DFT results

rhombohedral Ta₂HfSiC₄ (space group R3m, No. 160) by SevenNet-l3i5 (machine-learned potential) -> single-crystal elastic constant C44 65.01 GPa, ν (Hill average) 0.382, v_L (polycrystal) 5.427 km s⁻¹, S-wave velocity of the polycrystalline material 2.371 km s⁻¹, Debye temperature (elastic) 358.2 K
orthorhombic ordered InTe₀.₅S₀.₅ (space group Ima2, No. 46), +2.4% biaxial (001) strain at constant perpendicular cell length by PBEsol -> elastic strain energy 5.879 meV atom⁻¹, mean in-plane stress (negative in compression) 1.375 GPa
rhombohedral C₆H₁₈Cr₂N₁₂ (space group R3̄, No. 148), P = 4 GPa by r²SCAN+rVV10 -> lowest q = 0 optical phonon frequency ν_opt (minus sign if imaginary) 71.98 cm-1
cubic Ru₃V (space group Pm3̄m, No. 221) by WC -> mean atomic volume 13.3 Å³/atom
hexagonal In₉Ir₂Sr (space group P6/mmm, No. 191) by PBEsol -> D(E) averaged from about 0.4 eV below to about 0.4 eV above E_F 0.309 states/eV per atom
TlGaSeTe (space group P-6m2) by LDA -> mean atomic volume 28.2 Å³/atom
AlGaV2O8 (space group Cm), on the lattice of AlGaNb2O8 by TASK -> theoretical E_gap 2.62 eV
tetragonal pentavanadium trisilicide by PBEsol -> mean atomic volume 12.7 Å³/atom; vs experiment: volume 13.21 Å³/atom (diffraction)